Computed values

crystal	symmetry	case	experiment	theory	result
Ti2CTe2	I4/mmm, #139	-	-	DFT-LDA	elastic stiffness coefficient c33 48.69 GPa; elastic stiffness coefficient c44 21.71 GPa; isotropic Poisson ratio (VRH) 0.276
Na2MgHg	P63/mmc, #194	-	-	vdW-DF-cx	elastic stiffness coefficient c33 37.54 GPa; elastic stiffness coefficient c44 8.68 GPa
ScN	P63mc, #186	on the lattice of InN	unstrained ScN (Fm-3m): Debye temperature = 721 K	DFT-LDA	elastic stiffness coefficient c33 135.4 GPa; elastic stiffness coefficient c44 59.98 GPa; isotropic Poisson ratio (VRH) 0.287; polycrystalline longitudinal sound velocity 7.425 km/s; polycrystalline transverse sound velocity 4.061 km/s; ΘD (elastic) 545.3 K
AlBNAs	P-6m2, #187	-	-	PBE+D3(BJ)	elastic stiffness coefficient c33 37.13 GPa; elastic stiffness coefficient c44 8.59 GPa; isotropic Poisson ratio (VRH) 0.260
Bi3Te2O	P-3m1, #164	-	-	PBE+D3(BJ)	elastic stiffness coefficient c33 79.21 GPa; elastic stiffness coefficient c44 19.24 GPa
WO3	P4/nmm, #129	-	-	DFT (PBEsol)	elastic stiffness coefficient c33 240.1 GPa; elastic stiffness coefficient c44 60.79 GPa
Te-I	-	-	C33 = 70.8 GPa (trigonal, single crystal, 298 K), C44 = 30.94 GPa (trigonal, single crystal, 298 K), Poisson's ratio = 0.33 (hexagonal), longitudinal speed of sound = 2610 m/s (hexagonal, 293 K), transverse speed of sound = 1.41 km/s (polycrystal, 98% dense, ultrasonic pulse-echo), Debye temperature = 153 K (trigonal)	DFT (PBE)	elastic stiffness coefficient c33 63.08 GPa; elastic stiffness coefficient c44 28.96 GPa; isotropic Poisson ratio (VRH) 0.214; polycrystalline longitudinal sound velocity 2.581 km/s; polycrystalline transverse sound velocity 1.557 km/s; ΘD (elastic) 156.6 K
HfS2	P63mc	-	-	PBE+D3(BJ)	elastic stiffness coefficient c33 41.68 GPa; elastic stiffness coefficient c44 7.91 GPa
Sr2Hg4CdSn	R-3m, #166	-	-	DFT (PBE)	elastic stiffness coefficient c33 55.90 GPa; elastic stiffness coefficient c44 6.05 GPa
Si3GeO8	R-3	-	-	DFT (PBEsol)	elastic stiffness coefficient c33 549.8 GPa; elastic stiffness coefficient c44 233.9 GPa; isotropic Poisson ratio (VRH) 0.234; polycrystalline longitudinal sound velocity 10.59 km/s; polycrystalline transverse sound velocity 6.245 km/s; ΘD (elastic) 1044 K
Ca2AsCl	P3m1, #156	-	-	PBE+D3	elastic stiffness coefficient c33 66.07 GPa; elastic stiffness coefficient c44 1.24 GPa
Zn2SeTe	P3m1	-	-	PBE+D3(BJ)	elastic stiffness coefficient c33 87.23 GPa; elastic stiffness coefficient c44 9.78 GPa; isotropic Poisson ratio (VRH) 0.391; polycrystalline longitudinal sound velocity 3.490 km/s; polycrystalline transverse sound velocity 1.474 km/s; ΘD (elastic) 167.2 K
Cd2HgSe3	P3m1, #156	-	-	r2SCAN meta-GGA	elastic stiffness coefficient c33 79.71 GPa; elastic stiffness coefficient c44 12.62 GPa; isotropic Poisson ratio (VRH) 0.369; polycrystalline longitudinal sound velocity 3.356 km/s; polycrystalline transverse sound velocity 1.530 km/s; ΘD (elastic) 166.7 K
KMgSb	P4/nmm	-	-	RPBE	elastic stiffness coefficient c33 27.83 GPa; elastic stiffness coefficient c44 10.68 GPa; isotropic Poisson ratio (VRH) 0.224; polycrystalline longitudinal sound velocity 3.529 km/s; polycrystalline transverse sound velocity 2.105 km/s; ΘD (elastic) 213.8 K
In2GaAlO6	P-6m2	-	-	DFT-LDA	elastic stiffness coefficient c33 321.6 GPa; elastic stiffness coefficient c44 108.2 GPa; isotropic Poisson ratio (VRH) 0.314; polycrystalline longitudinal sound velocity 7.109 km/s; polycrystalline transverse sound velocity 3.704 km/s; ΘD (elastic) 556.3 K
Sn2CdZnO4	P4/mmm, #123	-	-	DFT (PBEsol)	elastic stiffness coefficient c33 189.6 GPa; elastic stiffness coefficient c44 34.15 GPa; isotropic Poisson ratio (VRH) 0.372; polycrystalline longitudinal sound velocity 4.877 km/s; polycrystalline transverse sound velocity 2.199 km/s; ΘD (elastic) 307.9 K